Computed values

| formula | symmetry | system | theory | calculated minimum direct energy gap [eV] | lab value |
|---|---|---|---|---|---|
| α-quartz SiO2 | P3_221 | - | TPSS | 6.308 | SiO2 (P42/mnm): optical gap = 8.75 eV (single crystal, 290 K, optical absorption threshold) |
| SnSe2 | - | 2D slab, strained +2.4% along both in-plane axes | DFT-LDA | 1.078 | - |
| AlP | Pa-3 | - | HSE | 1.790 | AlP (phase not stated): smallest direct gap = 3.62 eV (77 K) |
| zinc-blende GaAs | - | - | PBE0 | 1.274 | band gap = 1.43 eV (sphalerite, at Γ) |
| InGaO3 | R32 | -0.5% isotropic strain within the (11-20) plane | optB88-vdW | 1.564 | unstrained InGaO3 (β-Ga2O3 type, C2/m): band gap = 3.3 eV (approximate) |
| wolframite-type ScNbO4 | P2/c | (001) biaxial strain, ε∥ = +2%, ε⊥ = 0 | HSEsol | 4.893 | unstrained ScNbO4 (monoclinic wolframite-type, P2/c): band gap = 4.8 eV (powder, UV-vis diffuse reflectance) |
| MoS2 | - | sheet, +3% biaxial strain in its plane | HSE | 1.985 | - |
| AlBAs2 | R3m | - | r2SCAN+D4 | 0.912 | - |
| cubic InP | F-43m | - | GW (G0W0 from PBEsol) | 1.173 | band gap = 1.42 eV |
| CuAu-ordered Ga0.5Al0.5N | - | uniaxial strain ε = +3% along [001] | GGA-PBE | 2.519 | - |
| hexagonal BN | - | +0.5% isotropic strain within the (0001) plane | GW (G0W0 from PBE) | 4.877 | BN (hexagonal (h-BN), P63/mmc): smallest direct gap = 6.45 eV (film, doped, 300 K, photocurrent excitation spectroscopy) |
| CdZnCl2Br2 | Cm | +1% biaxial strain in the (100) plane | HSE06@PBE | 4.446 | - |